Formula	Space group	Functional	Average volume per atom [Å³/atom]	observed
La2O(CN2)2	C2/c, no. 15	DFT-r2SCAN	13.9	volume 13.86 Å³/atom (diffraction)
gallium antimonide (GaSb)	P4/nmm, no. 129	r2SCAN+rVV10	25.8	-
Nb5Ge3	I4/mcm, no. 140	r2SCAN+rVV10	16.7	-
V3W2O12	Pbcn, no. 60	r2SCAN+U	15.9	-
La2Pt3GaSi4	P-4m2, no. 115	DFT-r2SCAN	18.4	-
α-copper gallium oxide	-	DFT-r2SCAN	10.9	volume 11.32 Å³/atom (diffraction)
LiNb8Rh23	P4/mmm, no. 123	DFT-r2SCAN	14.4	-
ErAl2Si2	P-3m1, no. 164	DFT-r2SCAN	19.6	-